cubic Ti6Ir7Al16 [Fm-3m], neutral vacant Ti site, 29-atom cell, from the pure elements by DFT-PBEsol → defect formation energy 2.55 eV
rhombohedral Li7TaO6 [R3], As-on-Li substitution (site 1 of 3), 1 in 14 by DFT-HSE06 → calculated widest gap near the Fermi level 3.126 eV, calculated gap between filled and empty levels 3.126 eV
Ta6W5Ru [Immm] by DFT-PBEsol → density of states within about 0.4 eV of the Fermi level 0.548 states/eV per atom, shear modulus (Hill average) 110.9 GPa, Young's modulus (Hill average) 292.3 GPa, Poisson's ratio (Hill average) 0.318, longitudinal speed of sound in a polycrystal 4.824 km/s, transverse speed of sound in a polycrystal 2.493 km/s
(10-10)-oriented rhombohedral Ru3PtGa4 surface [R-3m], 6.1 Å film by GAM → work function 4.39 eV
ZnInNO [Pca21], (100) surface, 14.7 Å film by DFT-r2SCAN → calculated band gap 0.62 eV
MgHgZn2Se4 [I-42m] by DFT-PBEsol → mean electron mass 0.09 m_e
tetragonal UCu2Si2 [I4/mmm] by DFT-HSE06 → net moment 0.55 μB/atom; vs experiment: net moment = 0.35 μB/atom (at 2 K, by magnetisation measurements, on a single crystal)
(10-10)-oriented trigonal Sr2CaAg3 surface [P-3m1], 13.9 Å film by DFT-PBEsol → surface energy 0.67 J/m2
monoclinic Fe2Pt2Pd5 [C2/m] by DFT-PBEsol → density of states within about 0.2 eV of the Fermi level 0.894 states/eV per atom, spin polarisation near the Fermi level -18.43 %, largest spin moment on one atom 3.199 μB
(010)-oriented orthorhombic MnFe7 surface [Cmmm], 3.9 Å film by DFT-PBEsol (remark: doubtful) → work function 4.97 eV
orthorhombic Ta3Ir5 [Cmmm], neutral Ir-on-Ta antisite defect (next to 10 Ir and 2 Ta), 32-atom cell by DFT-r2SCAN → density of states within about 0.4 eV of the Fermi level 0.560 states/eV per atom
(010)-oriented monoclinic Sc4AsTe4 surface [C2/m], 6.0 Å film by r²SCAN+SOC (remark: doubtful: it includes the strain energy of another functional's geometry) → surface energy 0.84 J/m2
orthorhombic Al2OSe2 [Imm2] by DD-r²SCANH → calculated band gap 5.08 eV
orthorhombic BaMg2AuSi [Fmm2] by r²SCAN+rVV10 → density of states within about 0.4 eV of the Fermi level 0.399 states/eV per atom
monoclinic BaFeN3 [C2/m] by DFT-r2SCAN → net moment 0.24 μB/atom
tetragonal indium phosphate [I-4], neutral vacant P site, 30-atom cell by DFT-HSE06 → calculated gap between filled and empty levels 2.165 eV, net spin moment of the cell 1 μB, largest spin moment on one atom 0.423 μB